Simulation summary

| crystal | symmetry | experimental value | theory | V/N [Å³/atom] |
|---|---|---|---|---|
| Ru₃Ir intermetallic | Fm3̄m | - | r²SCAN | 14.6 |
| CO₂ | Cmce | CO2 (Pa-3): volume 14.82 Å³/atom (150 K, diffraction) | r2SCAN+rVV10 | 13.5 |
| gallium tin telluride (Ga₂SnTe) | I4̄2d | - | r²SCAN | 29.9 |
| magnesium zinc oxide (MgZn₂O₃) | Immm | - | r²SCAN | 9.6 |
| cesium copper selenide (CsCuSe₄) | P2₁2₁2₁ | - | r²SCAN | 30.2 |
| lanthanum manganese germanide (LaMnGe₂) | Cmcm | - | r²SCAN | 21.2 |
| PtIn intermetallic | P6₃/mmc | - | revTPSS | 19.9 |
| titanium niobium carbide (Ti₅NbC₃) | C2/m | - | r²SCAN | 13.3 |
| magnesium zirconium molybdenum oxide (MgZrMo₃O₁₂) | Pna2₁ | volume 17.60 Å³/atom (298 K, diffraction) | HSE06 | 18.2 |
| Mg₁₀TiSnO₂₀B₄ | C2/m | - | HSE06 | 9.7 |
| CdCu₂GeTe₂Se₂ | Fmm2 | - | r2SCAN+rVV10 | 25.4 |
| La₂Pt₆Al intermetallic | R3̄m | - | r²SCAN | 19.0 |
| Y3Mg5 | Cmmm | - | r²SCAN | 26.4 |
| magnesium nickel fluoride (MgNi₂F₆) | P4₂/mnm | - | r²SCAN | 11.0 |
| LiH₅C₃O₄ | P2₁/c | - | rev-vdW-DF2 | 8.7 |
| CrOs₃ intermetallic | P6₃/mmc | - | r²SCAN | 13.5 |
| Ti₁₆Fe₁₂ZnCa₃O₄₈ | P1 | - | r2SCAN+U | 10.5 |
| sodium cadmium oxide (NaCd₃O₄) | Cmmm | - | r²SCAN | 12.7 |
| half-Heusler RhScTe | - | - | r2SCAN+rVV10 | 20.4 |
| LaPdIn₂ intermetallic | Cmcm | volume 23.24 Å³/atom (diffraction) | LDA | 22.3 |
| PbZrO4 | I41/a | - | r2SCAN+rVV10 | 12.1 |
| SrAlSiN3 | P21 | - | r²SCAN | 12.2 |
| FeAg₂₄Sn₇ intermetallic | Imm2 | - | LDA | 17.2 |
| lanthanum zirconium sulfide (La₂ZrS₅) | Pnma | volume 21.71 Å³/atom (100 K, diffraction) | r²SCAN | 22.2 |